DFT results

- Mn2BaSb2 in I4/mmm, No. 139: r2SCAN meta-GGA Néel point 321 K, magnetic transition temperature (MFA) 730 K, bandwidth of spin-wave excitations 82 meV, lowest magnon velocity 21 km s⁻¹ [measured: Néel temperature 450 K (by magnetic susceptibility, on a single crystal)]
- VKP2S7 in C2, No. 5: r2SCAN meta-GGA r.m.s. amplitude of vibration of phosphorus parallel to the a axis at 298 K 0.104 angstrom, u_rms(P) along b at 298 K 0.112 angstrom, rms displacement of P along c at 298 K 0.134 angstrom, r.m.s. amplitude of vibration of sulfur parallel to the a axis at 298 K 0.142 angstrom, u_rms(S) along b at 298 K 0.139 angstrom, rms displacement of S along c at 298 K 0.152 angstrom
- Pt2MgBa2 in Immm, No. 71: r2SCAN meta-GGA platinum electric field gradient (V_zz) -23.4 ×10²¹ V/m², Pt quadrupolar asymmetry parameter η_Q 0.80
- Ir3Rh3Mn2 in Pmmm, No. 47: r2SCAN with spin–orbit coupling MAE density 4.89 MJ/m³, anisotropy energy E_ani 1.7 meV per magnetic atom
- BiBa4SbO in I4mm, No. 107: HSE06 with spin–orbit coupling intrinsic S at 300 K 3 μV K⁻¹
- Ni12P5 in I4/m, No. 87: r2SCAN meta-GGA spectral width of the hyperbolic regime 0.00 eV
- body-centered cubic Li: SCAN B_0 13 GPa [measured: bulk modulus 11.8 GPa (298 K, isothermal)]
- TaN (11-20) (P-62m) covered by ThP (100): r2SCAN+rVV10 contact potential difference Φ(ThP) − Φ(TaN) -2.21 eV
- AlScO3 perovskite in Pnma, No. 62, Sc_{i}, under the most favorable growth conditions for the defect: r2SCAN with HSE06 band edges (remark: further charges may be stable) ΔH_f (E_F = E_VBM + E_g/2) 4.47 eV
- PdAuZnAl in P4mm: r2SCAN meta-GGA gold electric field gradient (V_zz) -5.19 ×10²¹ V/m², Au quadrupolar asymmetry parameter η_Q 0.00
- NiAs-type FeN in P6_3/mmc, No. 194: r2SCAN with spin–orbit coupling MAE density -1.52 MJ/m³, anisotropy energy E_ani -0.16 meV per magnetic atom
- Rb2PtP2 in Cmcm: r2SCAN+rVV10 shifted to the HSE06 gap α at 589 nm (direct transitions only) 7.0 per μm
- IrNiTi2 in Fmmm, No. 69: r2SCAN meta-GGA iridium electric field gradient (V_zz) 3.75 ×10²¹ V/m², Ir quadrupolar asymmetry parameter η_Q 0.45, Ir quadrupolar coupling magnitude 74.1 MHz, highest nuclear quadrupole resonance frequency of iridium 38.3 MHz
- Ba6P3Cl2 in C2/m, No. 12: r2SCAN+rVV10 electron density-of-states effective mass 1.5 m0, CB effective density of states at 300 K 4.5e+19 per cm³, energy separation to the next conduction band of the same spin 0.24 eV, hole effective mass m_h* 4.5 m0, hole density-of-states effective mass 8.4 m0, effective valence band density of states (300 K) 6.1e+20 per cm³
- Bi2Ge3S6 in C2/m, No. 12, hole transport: r2SCAN with spin–orbit coupling (remark: The undoped crystal's own electrons and holes change the coefficient by 10 μV/K or more up to 10¹⁸ per cm³ at 300 K, up to 10¹⁹ at 600 K and up to 10²⁰ at 900 K, and the second set's often at heavier doping and lower temperature too. Those values, of which some even have their sign reversed, hang on the gap, and on giving electrons and holes the same relaxation time. r2SCAN usually makes a gap too narrow. HSE06 gives these bands a gap of 0.38 eV) (S²σ/τ)_max at T = 300 K 6.3 ×10¹⁰ W/(m K² s), (S²σ/τ)_max at T = 600 K 11 ×10¹⁰ W/(m K² s), (S²σ/τ)_max at T = 900 K 14 ×10¹⁰ W/(m K² s)
- Y2Rh3PtGa4 in P-4m2: r2SCAN meta-GGA platinum electric field gradient (V_zz) 17.8 ×10²¹ V/m², Pt quadrupolar asymmetry parameter η_Q 0.00
- K3Tm2BiSe6 in C2/m: HSE06 hybrid DFT (remark: 4f levels left out) theoretical band gap with SOC 2.75 eV, theoretical minimum direct band gap with spin-orbit coupling 2.75 eV
- Co2TiSc3 in Cmcm, No. 63: r2SCAN meta-GGA Weiss temperature 72 K
- Rh2Pu in Fd-3m, No. 227: r2SCAN meta-GGA imaginary part of the dielectric constant due to interband transitions at 0.5 eV 105, imaginary part of the dielectric constant due to interband transitions at 0.75 eV 85, imaginary part of the dielectric constant due to interband transitions at 1 eV 58, imaginary part of the dielectric constant due to interband transitions at 1.25 eV 44, imaginary part of the dielectric constant due to interband transitions at 1.5 eV 44, imaginary part of the dielectric constant due to interband transitions at 2 eV 27
- Li2VO2(PO4) in Pna21, at 300 K: r2SCAN meta-GGA anharmonic phonon line width in % of frequency (heat-capacity-weighted average) 3.3
- amorphous Al0.9Hf0.1O1.55 on monolayer MoS2: r2SCAN meta-GGA (remark: a learned potential made the glass; this method failed its lab check) density of the dielectric 3.883 g/cm³, ion-clamped dielectric constant of the insulator 2.891
- wurtz-stannite HgCu2SiSe4: r2SCAN meta-GGA mercury electric field gradient (V_zz) 5.23 ×10²¹ V/m², Hg quadrupolar asymmetry parameter η_Q 0.99
- PbSe (111)/Mg4Nb2O9 (0001): r2SCAN+rVV10 with HSE06 band edges (remark: this method missed its lab check) E_c(PbSe) - E_c(Mg4Nb2O9) -1.43 eV
- US4Cl in P-1, No. 2: r2SCAN+rVV10 shifted to the HSE06 gap absorption threshold for vertical transitions at α = 10 μm⁻¹ 2.00 eV